DFT results

PET-OMAD-S (machine-learned potential) gives Zr4HfN (No. 2) a ΔEf of -0.69 eV per atom. r²SCAN+D3(BJ)-ATM gives RuW4V5 (No. 123) a ΔEf of -0.16 eV per atom. PET-OMat-S (machine-learned potential) predicts that Sn3In3Au4 (No. 156) has a ΔEf of -0.22 eV per atom. PET-OMat-S (machine-learned potential) predicts that Ni3Ir (No. 123) has a ΔEf of 0.05 eV per atom. RPA@r²SCAN gives ordered Mo1.5W1.5Si (No. 155) a ΔEf of -0.15 eV per atom. r2SCAN gives ordered In0.2Ga0.6Al0.2As0.6Sb0.4 (No. 8) a ΔEf of -0.34 eV per atom. HSE06 predicts that MgAgCu (P4/nmm) (remark: doubtful: it includes the strain energy of another functional's geometry) has a ΔEf of -0.10 eV per atom. As measured, InPd2 (Pnma) has a formation enthalpy of -181.2 kJ/mol (powder, 320 K, liquid-tin solution calorimetry). optPBE-vdW gives InPd2 (No. 62) (remark: doubtful: it includes the strain energy of another functional's geometry) a ΔEf of -0.46 eV per atom. PBEsol gives ZnAl2SeTe3 (P1) a ΔEf of -0.50 eV per atom. r2SCAN predicts that AuAgLa2Si2 (No. 12) has a ΔEf of -0.78 eV per atom. HSE06 predicts that W2NiCoP4 (No. 164) (remark: doubtful: it includes the strain energy of another functional's geometry) has a ΔEf of -0.51 eV per atom. LDA gives PdTaTe2 (No. 14) (remark: doubtful: it includes the strain energy of another functional's geometry) a ΔEf of -0.30 eV per atom.